Simulation summary

PBEsol run on KNaZn3O4 [Cm] finished: mean atomic volume = 13.4 A^3/atom
PET-OMat-S (machine-learned potential) run on Li2CdGeS3Se [Cm] finished: mean atomic volume = 22.5 A^3/atom
MACE-MPA-0 (machine-learned potential) run on Au6Pt5 [Immm] (remark: doubtful: it relaxed to a cell whose proportions differ from the given one's by over 8%) finished: mean atomic volume = 17.7 A^3/atom
r2SCAN run on MgBeZn2S4 [I-42m] finished: mean atomic volume = 18.8 A^3/atom
r²SCAN+D3(BJ) run on InGa2Se4 [Pm] finished: mean atomic volume = 23.3 A^3/atom
MACE-MPA-0 (machine-learned potential) run on Sr2Au3Ag4 [Fmmm] finished: mean atomic volume = 22.4 A^3/atom
SG4 run on Co4PtAl5 [P4/mmm], under biaxial strain of +1.6% in the (001) plane finished: mean atomic volume = 12.0 A^3/atom
PET-MAD-S 1.6 (machine-learned potential) run on Ta2W3Mo2 [R-3m], +2% biaxial strain in the (0001) plane finished: mean atomic volume = 16.8 A^3/atom
vdW-DF-cx run on Cd2HgSeTe2 [Imm2] finished: mean atomic volume = 26.1 A^3/atom
PBEsol run on WPt5 [P-62m] finished: mean atomic volume = 15.0 A^3/atom
PBEsol run on Ca2Co3Cd [R-3m], parallel spins finished: mean atomic volume = 16.9 A^3/atom
r2SCAN run on VPd5As [P4/mmm] finished: mean atomic volume = 15.5 A^3/atom
r2SCAN run on Fe6CN2 [P-31m], at 15 GPa (remark: doubtful) finished: mean atomic volume = 9.3 A^3/atom
PET-OMat-S (machine-learned potential) run on Ti2WAl2 [C2/m], -1.2% biaxial strain in the (001) plane finished: mean atomic volume = 15.9 A^3/atom
r2SCAN run on Sc3Y2Ga2N7 [R3m], at 3 GPa finished: mean atomic volume = 11.6 A^3/atom
optB88-vdW run on TiSn2NbS8 [P3m1] finished: mean atomic volume = 21.6 A^3/atom
PBEsol run on Mn4Ni5 [I4/mmm] (remark: not the ground state; doubtful) finished: mean atomic volume = 10.3 A^3/atom
OFR2 run on IrNi7 [Fm-3m] finished: mean atomic volume = 11.0 A^3/atom
SOGGA11-X run on half-Heusler ZrPdPb finished: mean atomic volume = 22.4 A^3/atom
r2SCAN run on KRuF6 [R-3] finished: mean atomic volume = 14.3 A^3/atom
PBEsol run on ZrSnSi2O8 [I-4], under biaxial strain of +1.5% in the (001) plane finished: mean atomic volume = 9.9 A^3/atom
r²SCAN+D3(BJ) run on ZrTe2 [P63mc], +2.4% uniaxial strain along [11-20] finished: mean atomic volume = 31.9 A^3/atom
PET-OMat-S (machine-learned potential) run on NiRhPdGa [F-43m], under biaxial strain of +1% in the (001) plane finished: mean atomic volume = 13.6 A^3/atom
HSE06 run on Ni3Cu3Ga2 [Pmmm] finished: mean atomic volume = 11.7 A^3/atom
HSE06 run on BaSrPdAg3Ga4 [I212121], [001] axis strained uniaxially by +3% finished: mean atomic volume = 22.7 A^3/atom
HSE12s run on InAl3N3Sb [Cm] finished: mean atomic volume = 16.1 A^3/atom
SevenNet-l3i5 (machine-learned potential) run on BiInO3 [Pcca] finished: mean atomic volume = 16.4 A^3/atom [measured: BiInO3 (Pna21): volume 13.99 Å³/atom (diffraction)]
HSE06 run on Hf2Ti2Hg2AlGa [Pmm2] finished: mean atomic volume = 18.3 A^3/atom
MACE-MPA-0 (machine-learned potential) run on Sr2RhMnN [P4/mmm] finished: mean atomic volume = 23.1 A^3/atom
HSE03 run on ScPt2Sn [Cmcm] finished: mean atomic volume = 18.5 A^3/atom [measured: ScPt2Sn (Fm-3m): volume 17.28 Å³/atom (diffraction)]
MACE-MPA-0 (machine-learned potential) run on TiPd2Co [P4/mmm] finished: mean atomic volume = 14.0 A^3/atom
LAK run on ZrPd7 [Fm-3m], under 3 GPa finished: mean atomic volume = 16.4 A^3/atom